DFT results

As measured, SrCl2 (Fm-3m) has a shear modulus of 16.1 GPa (fluorite), a Poisson's ratio of 0.327 (fluorite, single crystal, 298 K, isotropic Hill average from single-crystal elastic constants, Brillouin scattering), a C11 of 70.2 GPa and a C12 of 16.4 GPa (195 K, ultrasonic pulse echo). rev-vdW-DF2 predicts that fluorite-type strontium dichloride has an aggregate shear modulus of 14.5 GPa, an E_iso of 38.6 GPa, a polycrystalline Poisson's ratio ν of 0.329, an elastic tensor component C11 of 73.0 GPa, an elastic tensor component C12 of 19.9 GPa and an elastic tensor component C13 of 19.9 GPa.